Crystal	Space group	System	measured	Functional	Remark	Result
Zr5O2N5	C2/m	(20-3) surface	-	r2SCAN	-	workfunction 4.03 eV
tetragonal Sc3Sb2	P4/nmm, no. 129	-	-	r2SCAN	-	volume per atom 24.2 A^3/atom
triclinic Be3GeTe5	P1, no. 1	V_Ge^×	-	r2SCAN+rVV10	-	change in total cell magnetization due to one vacancy 0.00 Bohr magnetons
orthorhombic NdCu3Se2S	Pnma, no. 62	-	-	HSE06+D3	-	crystal density 6.84 g/cm3
hexagonal AlHf2SbN2	P6_3/mmc, no. 194	-	-	r2SCAN	-	E_f -0.92 eV/atom
orthorhombic Tb6HgSe4	Cmcm, no. 63	-	-	r2SCAN+rVV10	another defect is cheaper	minimum site-exchange energy of two unlike atoms 3.40 eV
Co2GeAs	Pmn21	-	-	r2SCAN	-	E_f -0.17 eV/atom
(110)-oriented orthorhombic TiOI2 surface	Cmc2_1, no. 36	-	-	r2SCAN	perhaps lowered by a distortion	surface energy σ 0.01 J/m2
Y3Ni	Pnma	-	-	r2SCAN	-	shear modulus of elasticity 20 GPa; Young's modulus 53 GPa
orthorhombic Zr2InC	Cmcm, no. 63	-	-	r2SCAN	-	E_f -0.76 eV/atom
MnCoGe2	P21	-	-	r2SCAN	-	shear modulus of elasticity 72 GPa; Young's modulus 180 GPa
rhombohedral ScTaC2	R-3m, no. 166	V_C^×	-	r2SCAN	-	change in total cell magnetization due to one vacancy 0.00 Bohr magnetons
orthorhombic Ca2OSe	Pmmm, no. 47	-	-	HSEsol	-	total magnetic moment per atom 0.00 μB per atom
orthorhombic RbCuZrSeS2	Cmcm, no. 63	-	-	HSE06	-	computed Eg 1.20 eV
triclinic TlGaO2	P-1, no. 2	-	-	r2SCAN	-	crystal density 8.32 g/cm3; energy relative to competing phases 78 meV/atom; E_coh per atom 4.14 eV/atom
tetragonal TiSn2O6	P4_2/mnm, no. 136	-	-	HSE06	-	volume per atom 11.4 A^3/atom
Ir2GaGe2	P-4c2	-	-	r2SCAN	-	volume per atom 15.8 A^3/atom
Ti3Mo2GeC4	P63/mmc	(0001) surface	-	PBEsol	-	workfunction 4.94 eV
trigonal BaBr2	P-3m1, no. 164	-	BaBr2 (PbCl2 type, Pnma): formation enthalpy -758 kJ/mol, or -2.62 eV/atom	r2SCAN+rVV10	-	E_f -2.40 eV/atom
tetragonal CoCuZn2Sb2	I-42d, no. 122	-	-	r2SCAN+rVV10	-	volume per atom 17.2 A^3/atom
Ba4SiSb4	P42/nmc	-	-	r2SCAN	-	crystal density 4.94 g/cm3; energy relative to competing phases 38 meV/atom; E_coh per atom 3.61 eV/atom
monoclinic ThI2Br2	C2/m, no. 12	-	-	r2SCAN+D4	-	volume per atom 40.7 A^3/atom
La2Th	P6/mmm	(10-10) surface	-	r2SCAN+rVV10	-	workfunction 2.98 eV
monoclinic LiZr2N3	C2/c, no. 15	-	-	r2SCAN	-	electronic contribution to the dielectric constant from r2SCAN 8.93
orthorhombic Zn3PbSn2P6	Fdd2, no. 43	-	-	r2SCAN+rVV10	-	static relative permittivity εr screening a point charge 14.6
Mg3Ni2	P4/mbm	(301) surface, no spin	-	r2SCAN	-	workfunction 3.65 eV
trigonal CuScS2	P3m1, no. 156	H_i	-	the study of a defect (r2SCAN, against HSE06's band edges)	-	defect formation energy E_f (EF at midgap, most favorable chemical potentials) 1.94 eV
Mg4As2Se	Fd-3m	-	-	r2SCAN	-	crystal density 3.15 g/cm3; energy relative to competing phases 81 meV/atom; E_coh per atom 3.07 eV/atom
Nowotny–Juza LiZnN	-	-	band gap 1.98 eV (photoacoustic spectroscopy)	r2SCAN	-	computed minimum direct band gap 1.05 eV
monoclinic La5V2O12	C2, no. 5	-	-	r2SCAN+U	the magnetic order is undecided	total magnetic moment per atom 0.05 μB per atom
tetragonal Ba3HfO5	P4/mmm, no. 123	-	-	DD-RSH-CAM with spin-orbit coupling	-	computed DD-RSH-CAM Eg(min. direct) − Eg(fundamental) 0.04 eV
cubic ZnBe3Te4	P-43m, no. 215	-	-	r2SCANh	-	E_f -0.51 eV/atom